DFT results

According to r2SCAN, LiCd2AlSe4 (No. 82) has a C13 of 37.47 GPa, a C33 of 59.16 GPa, a C44 of 23.66 GPa, a polycrystalline Poisson's ratio ν (Hill average) of 0.327, a v_L (polycrystal) of 3.867 km/s and a polycrystalline shear wave velocity of 1.961 km/s.
At the r²SCAN+SOC level, AgCrRh2 (No. 123) (on the lattice of MgCrRh2) shows a magnetic moment per atom of 0.6 μ_B/atom.
According to EAM (force field), CuPdAu7 (No. 162) has a polycrystalline shear wave velocity of 1.365 km/s and an elastic Debye temperature θ_D of 182.0 K.
According to PBEsol, KScIn2Br6 (No. 146) (R3 order with 70% unlike pairs) has a volume of 35 Å^3/atom.
At the HSE06 level, CrV2CN2 (No. 139) (on the lattice of CrNb2CN2) (remark: doubtful) shows a magnetic moment per atom of 0.1 μ_B/atom.
At the HSE06+BSE level, nitrogen(IV) oxide (No. 14) shows a binding energy of the lowest zero-momentum exciton of 3.355 eV.
At the r²SCAN+D3(BJ) level, C10H4F3NO2S (No. 14) (at 8 GPa) (remark: doubtful) shows a hole effective mass m_h* harmonically averaged over directions of 4.324 m_0.
At the HSE06 level, RbCaSbBr6 (P312) shows a mass density of 3.318 g/cc, a ⟨d_NN⟩ of 2.900 Å, a lattice parameter a of 7.427 Å, a lattice parameter c of 7.614 Å and a mean Br-site bond distance (CN = 2) of 2.860 Å.
At the DD-RSH-CAM level, C14H4Br6N4 (No. 2) shows a calculated min. direct gap of 4.378 eV.
At the PBEsol level, LaP2 (Fm-3m) shows a volume of 25 Å^3/atom. When LaP2 (Cc) is measured, the volume is 22.77 Å³/atom (diffraction).
According to MACE-MPA-0 (machine-learned potential), CoNi2Ge4 (No. 12) has a shear modulus (VRH average) of 48.97 GPa, a Hill-averaged Young's modulus of 128.1 GPa, a polycrystalline Poisson's ratio ν (Hill average) of 0.308, a v_L (polycrystal) of 4.801 km/s, a polycrystalline shear wave velocity of 2.531 km/s and an elastic Debye temperature θ_D of 345.6 K.
According to PBEsol, Pd2AuCuSn4 (P-3m1) has a wavenumber of the lowest-lying optical phonon at the Brillouin zone centre (negative if imaginary) of 59.98 cm^-1.